According to r²SCAN, ZnAlON (Pca21) has a theoretical E_g of 2.74 eV. At the HSE06 level, the barium silver oxide Ba2AgO3 (Immm) shows a theoretical E_g of 1.25 eV. At the HSE06 level, zircon-type ScPO4 (I41/amd) shows a theoretical E_g of 6.70 eV. Measurements on ScPO4 (I41/amd) find an optical gap of 7.5 eV (powder, exciton peak in VUV luminescence excitation spectrum). At the HSE06 level, the scandium iridium oxide ScIrO4 (P2_1/c) shows a theoretical E_g of 1.20 eV. According to HSE06, the zinc gallium aluminum oxide ZnGaAlO4 (Imma) has a theoretical E_g of 5.16 eV. At the HSE06 level, RuIn3 (P42/mnm) shows a theoretical E_g of 0.56 eV. According to HSE06, tetragonal silicon(IV) sulfide has a theoretical E_g of 4.03 eV. At the GW (G₀W₀@HSE06) level, Sr2Ge2Se5 (P2_1/c) shows a theoretical E_g of 2.69 eV.